First-principles data

| compound | space group | system | theory | remark | result | experiment |
|---|---|---|---|---|---|---|
| TaW2 | Fd-3m | - | PET-MAD-S 1.6 (machine-learned potential) | - | volume 17.1 Å³ per atom | - |
| Ti4MoWNi2 | P4/mmm | - | DFT (r2SCAN) | - | density 8.344 g/cm³; mean distance to the nearest neighbour 2.664 Å; lattice constant a 4.404 Å; lattice constant c 6.040 Å; mean distance from the W site to its 8 nearest neighbours 2.682 Å | - |
| Bi2Si2O7 | C2/m | (001) in-plane biaxial strain of +1%, no out-of-plane cell relaxation | hybrid DFT (HSE06) | - | mean distance to the nearest neighbour 1.755 Å; shortest distance from Si to its first shell of neighbours 1.628 Å; longest distance from Si to its first shell of neighbours 1.653 Å | - |
| ordered HgSe0.5Te0.5 | R3m | - | DFT-PBEsol | - | shear modulus (Hill average) 13.80 GPa; Young's modulus (Hill average) 37.61 GPa; elastic constant C11 68.74 GPa; elastic constant C12 36.34 GPa; elastic constant C13 31.73 GPa; elastic constant C33 74.22 GPa | - |
| Tl2HfBr5I | I4mm | - | rev-vdW-DF2 | - | energy of formation -1.37 eV per atom | - |
| MgCuZn2O4 | I-42m | - | DFT-PBEsol | - | density of states within about 0.2 eV of the Fermi level 0.637 states/eV per atom; spin polarisation near the Fermi level -96.67 %; largest spin moment on one atom 0.557 μB | - |
| HgWO4 | I41/a | - | SevenNet-l3i5 (machine-learned potential) | - | volume 13.8 Å³ per atom | HgWO4 (C2/c): volume 13.47 Å³/atom (295 K, diffraction) |
| WSSe | - | ultrathin sheet | DFT-PBEsol | doubtful | electron affinity 3.97 eV | - |